{"compound": "tetragonal HfGaS", "space_group": "P4/nmm, No. 129", "method": "r2SCAN", "lattice constant a [Å]": 3.560, "lattice constant c [Å]": 8.231}
{"compound": "cubic NaAu3HfTe4", "space_group": "P-43m, No. 215", "method": "r2SCAN", "lattice constant a [Å]": 6.535}
{"compound": "hexagonal ZrCoGa", "space_group": "P-62m, No. 189", "method": "r2SCAN", "lattice constant a [Å]": 6.913, "lattice constant c [Å]": 3.323, "density [g/cm³]": 7.965, "mean distance to the nearest neighbour [Å]": 2.560, "shortest distance between two atoms [Å]": 2.455}
{"compound": "petedunnite (CaZnSi2O6)", "space_group": "C2/c, No. 15", "method": "r2SCAN", "lattice constant a [Å]": 9.814, "lattice constant b [Å]": 8.948, "lattice constant c [Å]": 5.255, "measured": "a = 9.803, c = 5.243 Å (powder X-ray diffraction, on the paper's own axes)"}